DFT results

DFT-LDA gives hcp Al an atomic volume of 15.8 Å³/atom. Experiment gives Al (Fm-3m) a volume of 16.41 Å³/atom (diffraction). GGA-PBEsol predicts that Cs2CuScCl6 (P-3m1) (-0.5% biaxial strain in the (11-20) plane) has an atomic volume of 26.7 Å³/atom. GFN1-xTB (tight binding) gives Ga₄Al₂P₅As (Pmm2, orthorhombic) (at 3 GPa) an atomic volume of 21.3 Å³/atom. GGA-PBEsol gives Ni₃Al₂ (P4/mmm, tetragonal) (under biaxial strain of +0.75% in the (001) plane) an atomic volume of 11.5 Å³/atom. DFT-LDA gives ordered Sn₀.₅Ge₀.₅ (P6₃mc, hexagonal) an atomic volume of 27.6 Å³/atom. GGA-PBEsol gives Hf9W4S (P63/mmc) (-2% biaxial strain in the (0001) plane) an atomic volume of 19.0 Å³/atom. SevenNet-0 (machine-learned potential) predicts that ordered Sc₀.₅Ga₀.₅BN₂ (P4̄2m, tetragonal) (ε_[110] = +0.8%, uniaxial) has an atomic volume of 9.1 Å³/atom. GGA-PBEsol gives ordered In₀.₅Ga₀.₅P₀.₅Sb₀.₅ (P3m1, trigonal) (under biaxial strain of -2.4% in the (0001) plane) an atomic volume of 25.9 Å³/atom. MACE-MPA-0 (machine-learned potential) gives TaP2SbO10 (P4mm) an atomic volume of 15.4 Å³/atom. GGA-PBEsol predicts that Ga₃N₂P (P3m1, trigonal) (under biaxial strain of +2.4% in the (0001) plane) has an atomic volume of 14.5 Å³/atom. MACE-MPA-0 (machine-learned potential) predicts that Ca2NH (P-6m2) (at 6 GPa) has an atomic volume of 16.3 Å³/atom. As measured, Ca2NH (Fd-3m) at ambient pressure has a volume of 16.28 Å³/atom (293 K, diffraction). GGA-PBE predicts that Sr3Ni2O5 (Immm) (+1.2% biaxial strain in the (100) plane) has an atomic volume of 14.2 Å³/atom. DFT-LDA gives Zn₂PBr (R3m, rhombohedral) (under biaxial strain of +2% in the (0001) plane) an atomic volume of 22.5 Å³/atom. GGA-PBE predicts that Ba2ZrTiO6 (Fm-3m) (+1.6% biaxial strain in the (110) plane) has an atomic volume of 14.5 Å³/atom. PET-OMat-S (machine-learned potential) gives ordered Ge₂.₅Si₀.₅N₄ (Pm, monoclinic) (at 20 GPa) an atomic volume of 11.2 Å³/atom. PET-OMat-S (machine-learned potential) predicts that α-MoSi₂ (I4/mmm, tetragonal) has an atomic volume of 13.6 Å³/atom. Experiment gives it a volume of 13.42 Å³/atom (diffraction).